First-principles data

At the r2SCAN+rVV10 level, hexagonal W$_{7}$MoSe$_{16}$ (P$\bar{6}$m2) shows an average volume per atom of 20.7 Å^3/atom. According to r2SCAN, monoclinic RbKCa$_{2}$W$_{2}$Re$_{2}$O$_{16}$ (P2) has an average volume per atom of 14.8 Å^3/atom. At the r2SCAN+rVV10 level, hexagonal ZnAl$_{2}$B$_{6}$ (P6/mmm) shows an average volume per atom of 8.6 Å^3/atom. At the r2SCAN level, rhombohedral Ga (R$\bar{3}$m) shows an average volume per atom of 18.5 Å^3/atom. Experimentally, Ga (Cmcm) has a volume of 18.63 Å³/atom (220 K, diffraction).